Simulation summary

DFT (r2SCAN) gives orthorhombic germanium(IV) selenide (space group Fdd2) a mean atomic volume of 30.4 Å³ per atom.
DFT-PBEsol gives rhombohedral Au₂AgSn₄ (space group R3̄m) (at 1.5 GPa) a mean atomic volume of 23.0 Å³ per atom.
MS-PBEl gives orthorhombic Hf₂Al (space group Cmcm) a mean atomic volume of 19.8 Å³ per atom.
SOGGA gives tetragonal ZrRu₅Si₄ (space group P4/mmm) a mean atomic volume of 13.1 Å³ per atom.
DFT-PBEsol gives tetragonal ZrRuFeSn (space group P4/nmm) a mean atomic volume of 15.5 Å³ per atom.
PET-MAD-S 1.6 (machine-learned potential) predicts that monoclinic NaInAs (space group C2/m) has a mean atomic volume of 25.0 Å³ per atom.
DFT (r2SCAN) predicts that monoclinic SrLaAgSe₃ (space group C2/m) ((010) in-plane biaxial strain of -0.75%) has a mean atomic volume of 27.9 Å³ per atom.
DFT (r2SCAN) gives tetragonal V₃Ta₂Al (space group P4/mmm) a mean atomic volume of 15.2 Å³ per atom.
PET-OMat-S (machine-learned potential) predicts that tetragonal IrPt₅Cu₄ (space group P4/mmm) has a mean atomic volume of 14.1 Å³ per atom.
DFT (r2SCAN) predicts that hexagonal Y₃InN₂ (space group P6₃/mmc) (at 4 GPa) has a mean atomic volume of 18.3 Å³ per atom.
DFT (LDA) gives tetragonal Hf₂ZrSiO₈ (space group P4̄2m) a mean atomic volume of 10.1 Å³ per atom.
DFT-PBEsol gives rhombohedral PdZrF₆ (space group R3̄) (at 1.5 GPa) a mean atomic volume of 14.2 Å³ per atom.
r²SCAN+rVV10 gives BiSbAs2 (space group R3m) a mean atomic volume of 28.2 Å³ per atom.
DFT-PBEsol predicts that GeSiO4 (space group C2221) (+1% biaxial strain in the (010) plane) has a mean atomic volume of 14.9 Å³ per atom.
Experimentally, SiO2 (P3221) has a volume of 12.54 Å³/atom (diffraction). Vashishta (force field) gives hexagonal silicon(IV) oxide (space group P6₃22) a mean atomic volume of 15.1 Å³ per atom.
DFT-PBEsol gives trigonal disodium hexafluoroiridate (space group P3̄1m) a mean atomic volume of 13.5 Å³ per atom.
DFT (r2SCAN) gives MoCo3Pt2Ni2 (space group P-4m2) (at 4 GPa) a mean atomic volume of 12.3 Å³ per atom.
DFT-PBEsol predicts that orthorhombic hafnium(IV) selenide (space group Pca2₁) has a mean atomic volume of 22.1 Å³ per atom.
DFT-PBEsol gives trigonal ZnRhF₆ (space group P3) a mean atomic volume of 12.3 Å³ per atom.
SCAN+rVV10 gives half-Heusler TiNiPb a mean atomic volume of 17.5 Å³ per atom.
Experimentally, C6H4S4 (P21/c) at ambient pressure has a volume of 13.85 Å³/atom (98 K, diffraction). r²SCAN+D3(BJ) gives α-tetrathiafulvalene (C₆H₄S₄) (at 1 GPa) a mean atomic volume of 12.7 Å³ per atom.
DFT-PBEsol predicts that HgFeRh4Al2 (space group P4/mmm) has a mean atomic volume of 14.0 Å³ per atom.
Experimentally, unstrained KNbO3 (P4mm) has a volume of 12.98 Å³/atom (diffraction). PET-OMAD-S+D3(BJ) (machine-learned potential) gives tetragonal perovskite potassium metaniobate ((110) in-plane biaxial strain of -2%) (remark: doubtful) a mean atomic volume of 12.2 Å³ per atom.
WC predicts that tetragonal CsMg₂Cd₂As₃ (space group P4mm) has a mean atomic volume of 26.6 Å³ per atom.
DFT-PBEsol gives orthorhombic GdCoPbSi₂ (space group Fmm2) a mean atomic volume of 18.4 Å³ per atom.
hybrid DFT (HSE06) predicts that Cd3Be5S4Se4 (space group P3m1) (at 8 GPa) has a mean atomic volume of 17.7 Å³ per atom.
rev-vdW-DF2 predicts that orthorhombic Ge₂SSe (space group Pmc2₁) has a mean atomic volume of 22.2 Å³ per atom.
HISS+SOC gives trigonal AgAuNiBi (space group P3m1) a mean atomic volume of 19.3 Å³ per atom.
DFT (r2SCAN) gives YbPd5Al2 (space group I4/mmm) a mean atomic volume of 15.3 Å³ per atom.
DFT-PBEsol predicts that AuCu2Al (space group F-43m) has a mean atomic volume of 13.6 Å³ per atom.
PET-OMAD-S (machine-learned potential) gives Li4SnSiS6 (space group P1) a mean atomic volume of 20.4 Å³ per atom.
N12 predicts that orthorhombic MoCoGe (space group Pnma) has a mean atomic volume of 13.1 Å³ per atom.